Calculated properties

Measurements on unstrained ZnGeP2 (I-42d) find a highest zone-centre phonon of 399 cm⁻¹ (optical phonon spectroscopy). chalcopyrite-type zinc germanium phosphide (+1.12% shear, axes [100] and [001]) was studied in PBEsol (remark: without LO-TO splitting), where its maximum zone-center phonon frequency (no LO-TO splitting) equals 387 1/cm. tetragonal Sm2ZnAl [P4/mmm, tetragonal] (lattice fixed to that of Sm2ZnIn) was studied in PBEsol (remark: without LO-TO splitting), where its maximum zone-center phonon frequency (no LO-TO splitting) equals 185 1/cm. Within PBEsol, BaHfAs2O8 [C2/m] (remark: without LO-TO splitting) is found to have a maximum zone-center phonon frequency (no LO-TO splitting) of 931 1/cm. Within PBEsol, tetragonal Ag2CuSbTe4 [I-42m, tetragonal] (uniaxial [100] strain of -1%) (remark: without LO-TO splitting) is found to have a maximum zone-center phonon frequency (no LO-TO splitting) of 180 1/cm. Within r2SCAN, trigonal Cd3Zn3S2Se4 [P3m1, trigonal] (remark: without LO-TO splitting) is found to have a maximum zone-center phonon frequency (no LO-TO splitting) of 303 1/cm. Within r2SCAN, hexagonal Zr2N2Se [P63/mmc, hexagonal] (pressure: 12 GPa) (remark: without LO-TO splitting) is found to have a maximum zone-center phonon frequency (no LO-TO splitting) of 672 1/cm. hexagonal K2HfH6 [P-62m, hexagonal] was studied in r2SCAN (remark: without LO-TO splitting), where its maximum zone-center phonon frequency (no LO-TO splitting) equals 1423 1/cm. Within PET-OMAD-S (machine-learned potential), pyrite-type ruthenium disulfide (remark: without LO-TO splitting) is found to have a maximum zone-center phonon frequency (no LO-TO splitting) of 422 1/cm. tetragonal Ta2Ir [I4/mmm, tetragonal] was studied in HSE06 (remark: without LO-TO splitting), where its maximum zone-center phonon frequency (no LO-TO splitting) equals 185 1/cm. Within PBEsol, hexagonal Mo4SiC2P [P-6m2, hexagonal] (remark: without LO-TO splitting) is found to have a maximum zone-center phonon frequency (no LO-TO splitting) of 626 1/cm. Within HSE06, tetragonal KCd2InSe4 [I-42m, tetragonal] (remark: doubtful: it relaxed to a cell whose proportions differ from the given one's by over 8%; without LO-TO splitting) is found to have a maximum zone-center phonon frequency (no LO-TO splitting) of 214 1/cm. rhombohedral Be2Mg3Se5 [R3m, rhombohedral] was studied in r2SCAN (remark: without LO-TO splitting), where its maximum zone-center phonon frequency (no LO-TO splitting) equals 547 1/cm. Measurements on unstrained InAs (zinc blende, F-43m) find a highest zone-centre phonon of 217.3 cm⁻¹ (300 K, Raman). NaCl-type indium arsenide (-2% isotropic strain within the (001) plane) was studied in GFN1-xTB (tight binding) (remark: without LO-TO splitting), where its maximum zone-center phonon frequency (no LO-TO splitting) equals 242 1/cm. tetragonal BaNiSn3 [I4mm, tetragonal] was studied in HSE06 (remark: without LO-TO splitting), where its maximum zone-center phonon frequency (no LO-TO splitting) equals 189 1/cm. Within PBEsol, tetragonal PtNiAl2 [I-4m2, tetragonal] (remark: without LO-TO splitting) is found to have a maximum zone-center phonon frequency (no LO-TO splitting) of 375 1/cm. L21 TiCu2Al was studied in HSE06 (remark: without LO-TO splitting), where its maximum zone-center phonon frequency (no LO-TO splitting) equals 291 1/cm. Within PET-OMat-S (machine-learned potential), La2Cr2O3S2 [I4/mmm] (remark: not the ground state; without LO-TO splitting) is found to have a maximum zone-center phonon frequency (no LO-TO splitting) of 512 1/cm. Within PBEsol, trigonal ScAu2AgGa2 [P-3m1, trigonal] (remark: without LO-TO splitting) is found to have a maximum zone-center phonon frequency (no LO-TO splitting) of 210 1/cm. Within HSE06, orthorhombic Al2In2N2PAs [Pmm2, orthorhombic] (biaxially strained by +2% in the (100) plane, cell otherwise fixed) (remark: without LO-TO splitting) is found to have a maximum zone-center phonon frequency (no LO-TO splitting) of 522 1/cm. Heusler ScCu2In (+2% isotropic strain within the (001) plane) was studied in r2SCAN (remark: without LO-TO splitting), where its maximum zone-center phonon frequency (no LO-TO splitting) equals 240 1/cm. Within MACE-MPA-0 (machine-learned potential), trigonal CaCo2O6 [P-31m, trigonal] (remark: doubtful: it relaxed to a cell whose proportions differ from the given one's by over 8%; without LO-TO splitting) is found to have a maximum zone-center phonon frequency (no LO-TO splitting) of 530 1/cm. Within r2SCAN, spinel magnesium indium selenide (remark: without LO-TO splitting) is found to have a maximum zone-center phonon frequency (no LO-TO splitting) of 258 1/cm. Within HSE06, BaSrSnGe [Amm2] (remark: without LO-TO splitting) is found to have a maximum zone-center phonon frequency (no LO-TO splitting) of 173 1/cm. trigonal Cd3Hg2Zn3S8 [P3m1, trigonal] (pressure: 1.5 GPa) was studied in PET-MAD-S 1.6+D3(BJ) (machine-learned potential) (remark: without LO-TO splitting), where its maximum zone-center phonon frequency (no LO-TO splitting) equals 350 1/cm.